Computed values

HSE06 gives Pb2BiO2(AsO4) in Cmc21 a calculated minimum direct band gap of 3.89 eV.
HSE06 gives LuWN3 in P212121 a calculated minimum direct band gap of 1.69 eV.
HSE06+D3 predicts that VTcCl6 in C2 has a calculated minimum direct band gap of 1.76 eV and a theoretical density of 3.44 g/cm^3.
PBE gives K3TaTe4 in Cmc21 a calculated minimum direct band gap of 1.34 eV.
HSE06 predicts that the barium cadmium zinc selenide BaCd2ZnSe4 in I-42m has a calculated minimum direct band gap of 0.77 eV.
r2SCAN gives the lead zirconium oxide PbZrO4 in P-421m a calculated minimum direct band gap of 1.76 eV.
HSE06 gives the rubidium strontium bromide RbSrBr3 in Cmcm a calculated minimum direct band gap of 5.68 eV.
HSE06 gives Cs3VO(CO3)(O2)2 in Cm a calculated minimum direct band gap of 4.23 eV.
HSE06 predicts that the zirconium tin oxide Zr2Sn3O10 in C2/m has a calculated minimum direct band gap of 5.09 eV.
r2SCAN gives CoIr2S4 in Fd-3m a calculated minimum direct band gap of 0.70 eV.
HSE06 predicts that KOCN in Ima2 has a calculated minimum direct band gap of 6.47 eV.
HSE06 gives the magnesium vanadium oxide Mg3V2O8 in R-3m a calculated minimum direct band gap of 5.00 eV. When Mg3V2O8 (Cmce) is measured, the optical gap is 3.85 eV (fundamental absorption boundary, optical absorption).
HSE06 gives KZnAs in P213 a calculated minimum direct band gap of 1.90 eV.
HSE06 predicts that Li3BF2 in P-6m2 has a calculated minimum direct band gap of 0.41 eV.
HSE06 predicts that LaTeCl in P4/nmm has a calculated minimum direct band gap of 1.20 eV.
HSE06 predicts that Sb2Te2Se in R-3m has a calculated minimum direct band gap of 0.15 eV. Measurements on Sb2Te2Se (alloy, R-3m) find a band gap of 0.42 eV (98 K, FTIR).
HSE06 predicts that the cesium thallium fluoride CsTl3F4 in R3m has a calculated minimum direct band gap of 3.68 eV.
HSE06 predicts that the lithium gadolinium oxide LiGdO2 in P21/c has a calculated minimum direct band gap of 5.76 eV and a theoretical density of 7.09 g/cm^3.
optB86b-vdW predicts that InOCl in Pmmn has a calculated minimum direct band gap of 2.62 eV.
HSE06 gives MgB2O4 in C2/c a calculated minimum direct band gap of 7.43 eV.
PBE gives Sr2SeIBr in P21/m a calculated minimum direct band gap of 3.31 eV.
r2SCAN predicts that the praseodymium copper oxide Pr4Cu2O7 in C2/m (remark: 4f levels left out) has a calculated minimum direct band gap of 2.51 eV.
HSE06 predicts that the cesium gold arsenide Cs3Au3As2 in R-3m has a calculated minimum direct band gap of 1.95 eV.
r2SCAN+rVV10 gives VOCl in Pmmn a calculated minimum direct band gap of 0.93 eV. In experiments on it, the band gap is 2.0 eV (bulk).
HSE06 predicts that Ba2LuNbO6 in Fm-3m has a calculated minimum direct band gap of 4.54 eV.
r2SCAN+rVV10 gives the potassium arsenide K3As7 in P-3 a calculated minimum direct band gap of 1.91 eV.
HSE06 gives half-Heusler NbFeSb a calculated minimum direct band gap of 2.12 eV.
r2SCAN+rVV10 gives FeRuF6 in R-3 a calculated minimum direct band gap of 0.49 eV.
HSE06 predicts that K2HfF6 in P4/mnc has a calculated minimum direct band gap of 9.51 eV.
HSE06 predicts that Ag2SrGeO4 in I222 has a calculated minimum direct band gap of 2.19 eV, a theoretical density of 6.16 g/cm^3 and an energy relative to competing phases of 94 meV per atom.
HSE06 predicts that barite-type RbClO4 has a calculated minimum direct band gap of 7.77 eV, a theoretical density of 2.90 g/cm^3 and an energy relative to competing phases of 58 meV per atom. In experiments on RbClO4 (Pnma), the density is 3.01 g/cm³.
r2SCAN+rVV10 predicts that Ge2As2Te5 in P-3m1 has a calculated minimum direct band gap of 0.40 eV.